Computed values

formula	symmetry	theory	electronic permittivity in HSE06	expt.
ordered K1.5Na0.5SO4	P-3m1, #164	HSE06, on the structure from r2SCAN	2.23	-
beta-Ca2SiO4	P21/c	HSE06, on the structure from r2SCAN	2.98	-
Ca3 O12 Sc2 Ti3	Ia-3d, #230	HSE06, on the structure from r2SCAN	3.69	-
K2Pb(CO3)2	R-3m	HSE06, on the structure from r2SCAN	2.83	-
Ca(SCN)2	P-4m2	HSE06, on the structure from r2SCAN	3.24	-
Au1 O8 Se2 Tl1	C2/m, #12	HSE06, on the structure from r2SCAN+rVV10	3.78	-
Br5 Cl3 Ta1 Tl1	P1, #1	HSE06, on the structure from r2SCAN+rVV10	4.39	-
Cs1 H2 P1	Amm2, #38	HSE06, on the structure from r2SCAN+rVV10	3.60	-
O12 Rb4 Re2 W1	C2, #5	HSE06, on the structure from r2SCAN	2.38	-
TeO2 (tellurium dioxide)	Fdd2, #43	HSE06, on the structure from r2SCAN	4.21	TeO2 (alpha, tetragonal paratellurite, P41212): electronic permittivity 5.38 (single crystal, along c, 300 K, FT-IR reflectance)
In1 Li1 Nb1 Rh1	F-43m, #216	HSE06, on the structure from r2SCAN	22.66	-
elpasolite cesium lithium yttrium chloride	Fm-3m, #225	HSE06, on the structure from r2SCAN+rVV10	2.82	-